Calculated properties

BiSbSeTe2 (space group P21/m) / PBE+D3(BJ) / calculated smallest direct gap 0.296 eV
tetragonal CaZnO₂ (space group P4̄m2), (001) plane strained biaxially by -0.75% / PBE0@PBE / calculated smallest direct gap 4.299 eV
orthorhombic W₃GeSi₅ (space group Imm2), +1.5% shear deformation between [100] and [001] / DFT (PBE) / mean distance to the nearest neighbour 2.602 Å / shortest distance from Ge to its first shell of neighbours 2.652 Å / longest distance from Ge to its first shell of neighbours 2.706 Å
Ti3Nb3Ga2 (space group Pmm2) / WC (remark: doubtful: it includes the strain energy of another functional's geometry) / formation energy -0.28 eV/atom
rock-salt caesium bromide / revPBE (remark: doubtful) / hole mass (harmonic mean over directions) 1.764 m_e
tetragonal Pb₄FeRuTa₂O₁₂ (space group I4/mmm), under uniaxial strain of -2% in the [100] direction / MACE-MPA-0 (machine-learned potential) / volume 13.2 Å³/atom
orthorhombic PbGe₉ (space group Imm2) / GFN1-xTB (tight binding) / volume 25.7 Å³/atom
orthorhombic ReMoO₆ (space group Pmm2) / DFT (PBEsol) / volume 13.5 Å³/atom
wurtzite indium monoarsenide (space group P6₃mc) / GFN1-xTB (tight binding) / volume 28.1 Å³/atom [experimental value: InAs (F-43m): volume = 27.79 Å³/atom (diffraction)]
tetragonal Hf₃SnO₈ (space group P4̄m2) / PET-MAD-S 1.6+D3(BJ) (machine-learned potential) / volume 11.1 Å³/atom
trigonal Co₂RuSi₆ (space group P3̄m1) / DFT (PBEsol) / density 5.406 g/cm³ / mean distance to the nearest neighbour 2.288 Å / lattice constant a 3.775 Å / lattice constant c 9.646 Å / mean distance from the Ru site to its 8 nearest neighbours 2.447 Å
rhombohedral IrCo₃GeSi₃ (space group R3), under uniaxial strain of +2% in the [112̄0] direction / SevenNet-0 (machine-learned potential) / volume 12.1 Å³/atom
monoclinic GeSiN₂O (space group Cc) / DFT (PBE) / mean distance from the Ge site to its 4 nearest neighbours 1.827 Å
monoclinic ordered Bi₂S₁.₅Te₁.₅ (space group Cm), (100) plane strained biaxially by +1.6% / PET-OMat-S+D3(BJ) (machine-learned potential) / volume 29.7 Å³/atom
tetragonal TaIrCo₂ (space group P4/mmm) / DFT (PBEsol) / lowest optical phonon at the zone centre (negative if imaginary) 128.7 cm⁻¹
AuCu2Cl3 (space group Cmc21) / SevenNet-0 (machine-learned potential) (remark: doubtful: it relaxed to a cell whose proportions differ from the given one's by over 8%; without LO-TO splitting) / highest zone-center phonon 263 cm-1
rhombohedral La₂PbSnO₆ (space group R3̄) / mBJ / electron effective mass 0.81 m_e
hexagonal ordered Hf₀.₅Zr₀.₅N (space group P6̄m2) / DFT (PBE) / density of states within about 0.2 eV of the Fermi level 0.269 states/eV per atom / mean Fermi velocity 4.643 10⁵ m/s
monoclinic ZrPtAs₂Cl₂ (space group P2/m), 1.5 GPa / PBE+D3(BJ) / volume 20.5 Å³/atom
monoclinic ordered Ta₂.₅Nb₀.₅VC₄ (space group P2/m), under uniaxial strain of +1% in the [100] direction / DFT (r2SCAN) / longest distance from Nb to its first shell of neighbours 2.223 Å / mean transverse strain -0.213 %
γ-titanium monoaluminide (space group P4/mmm) / PET-OMAD-S (machine-learned potential) / volume 15.8 Å³/atom
rhombohedral ordered Cs₀.₅Li₀.₅NbO₃ (space group R3m) / MACE-MPA-0 (machine-learned potential) / volume 14.4 Å³/atom
rhombohedral Li₃Ni₃AgO₈ (space group R3̄m), (0001) plane strained biaxially by +3% / DFT (PBEsol) / strain normal to the (0001) plane -2.373 %
BiNbO4 (space group Cmmm) / SevenNet-l3i5 (machine-learned potential) / formation energy -1.93 eV/atom
rhombohedral tin monocarbide (SnC) (space group R3̄m) / PET-OMAD-S (machine-learned potential) / volume 16.4 Å³/atom
LiRhPtBi (space group F-43m) / DFT (PBEsol) / calculated band gap 0.00 eV
YIn2N3 (space group C2/c), -4.5% biaxial strain in the (001) plane / DFT (r2SCAN) (remark: doubtful) / hole mass (harmonic mean over directions) 0.707 m_e
hexagonal ordered FeS₀.₅Se₀.₅ (space group P6̄m2), 4 GPa / DFT (PBEsol) / density of states within about 0.2 eV of the Fermi level 0.966 states/eV per atom / mean Fermi velocity 2.619 10⁵ m/s
cubic ordered SrTe₀.₇₅Se₀.₂₅ (space group Pm3̄m), at the lattice parameters of Ca₄Te₃Se / DFT (PBEsol) / shear modulus (Hill average) 30.27 GPa / Young's modulus (Hill average) 79.03 GPa / elastic constant C11 169.7 GPa / elastic constant C12 16.60 GPa / elastic constant C44 14.38 GPa
monoclinic Au₃CuSi₄ (space group P2/m) / DFT (LDA) (remark: doubtful: it includes the strain energy of another functional's geometry) / formation energy 0.07 eV/atom
monoclinic YSc₃Al₂N₆ (space group C2), (001) plane strained biaxially by +1% / MACE-MPA-0 (machine-learned potential) / energy relative to the unstrained cell 3.130 meV/atom / mean in-plane stress, positive in tension 4.430 GPa
cubic LiAg₂Al (space group Fm3̄m) / LDA (VWN) / density of states within about 0.2 eV of the Fermi level 0.269 states/eV per atom / mean Fermi velocity 12.20 10⁵ m/s